Computed values

Crystal; Symmetry; Case; Method; Volume per atom [Å³ per atom]; observed
Bi1 Fe1 O3; R3m, rhombohedral; -; MACE-MPA-0 (machine-learned potential); 13.7; Bi1 Fe1 O3 (R3c): volume = 12.40 Å³/atom (10 K, diffraction)
Ge1 Mg1 Sb2; Pna21, orthorhombic; (001) in-plane biaxial strain of +0.5%; PBEsol; 31.4; -
C1 Hf1 N2 Ti2; Immm, orthorhombic; -; PBE; 10.6; -
Cu2 Mg5 O7; C2/m, monoclinic; -; PBEsol; 9.3; -
HfNiSi2; Pmm2; -; PET-OMat-S (machine-learned potential); 14.9; -
Br1 Nd1 O1; Cmme, orthorhombic; -; PBEsol; 19.7; Br1 Nd1 O1 (P4/nmm): volume = 20.49 Å³/atom (diffraction)
B2 In1 N3; P3m1, trigonal; -3.6% strain applied along the [0001] axis; PBEsol; 8.5; -
NaZnF3; Pnma; +1.5% biaxial strain in the (001) plane; CHGNet 0.3.0 (machine-learned potential); 12.4; unstrained NaZnF3 (Pnma): volume = 11.72 Å³/atom (293 K, diffraction)
C1 Mo1 N1 Nb1; P4/mmm, tetragonal; -; r²SCAN; 10.6; -
MgSnO3; Pm-3m; -; PBE; 13.0; -
Fe3 Mo1 O12 Sr4; P4/mmm, tetragonal; -; MACE-MPA-0 (machine-learned potential); 12.6; -
Co1 Ge3 Pd5; Amm2, orthorhombic; -; PET-OMat-S (machine-learned potential); 14.9; -